Calculated properties

Formula, Symmetry, System, Functional, Remark, Result, lab value
Cs₂YbCl₄, I4/mmm, "(1 0 0) facet, 5.3 Å thick", r²SCAN+SOC, doubtful: it includes the strain energy of another functional's geometry, surface energy σ 0.19 J/m2, -
Sr₅N₂Se₂, C2/m, -, PBEsol, -, incompressibility 48 GPa, -
NbVB, I4/mmm, "(100) surface, 8.2 Å film", r²SCAN, -, surface energy σ 3.39 J/m2, -
WTlOBr₄, C2/m, "neutral V_O defect, supercell size: 28 atoms, reference: pure elements", HSE06, doubtful: it includes the strain energy of another functional's geometry, E_f 5.20 eV, -
Ga2BP3, Cm, "Hg substituting for B, 1 in 6", PBEsol, -, calculated largest spacing between adjacent energy levels near the Fermi level 0.854 eV; calculated HOMO-LUMO gap 0.000 eV, -
beta-LiFePO₄, -, -, HSE06, -, calculated HOMO-LUMO gap 3.307 eV; maximum atom-resolved spin moment 3.590 Bohr magnetons, "LiFePO4 (olivine, Pnma): ordered moment = 3.93 μB (single crystal, for Fe, 10 K, single-crystal neutron diffraction)"
Ag₃PTe₂S₂, Pc, -, PBEsol+D3, -, hole conductivity effective mass (directional harmonic mean) 0.721 m0, -
CdH₂F₄, Fddd, -, HSE06, -, crystal density 4.284 g/cm^3; average nearest-neighbour interatomic distance 1.307 Å; lattice constant a 5.553 Å; unit-cell edge length b 10.02 Å; length of lattice vector c 10.61 Å; average distance between Cd and its 8 nearest neighbours 2.350 Å, -
CaP₄, P2₁/c, "neutral V_P defect (4-fold site), 30-atom supercell, Ca-rich conditions", PET-OMat-S (machine-learned potential), -, E_f 0.74 eV, -
Sc3Ru2Cu, P4/mmm, -, r²SCAN-L, -, electronic density of states near the Fermi level (within about 0.2 eV) 0.603 states/eV per atom, -
InGeI3, Cmcm, "(110) surface, 12.4 Å film", vdW-DF3-opt1, doubtful: it includes the strain energy of another functional's geometry, surface energy σ 0.26 J/m2, -
Mo₂VSe₂Te₄, P3m1, "As_Se defect (site 1 of 2), 1 out of 8", rVV10, "doubtful: the moment doesn't fit the electron count, so bands are partly filled on this k-mesh", calculated HOMO-LUMO gap 0.000 eV, -